Ge2S3Se in No. 6, +1% equibiaxial strain in (100)
functional: r2SCAN+rVV10
atomic volume: 21 A^3/atom

MgZn5S4Se2 in No. 156
functional: LDA
atomic volume: 20 A^3/atom

SrLiSb in P-6m2
functional: optB88-vdW
atomic volume: 29 A^3/atom
observed: SrLiSb (Pnma): volume = 27.29 Å³/atom (diffraction)

In3GaS3Se3 in No. 146
functional: LDA
atomic volume: 22 A^3/atom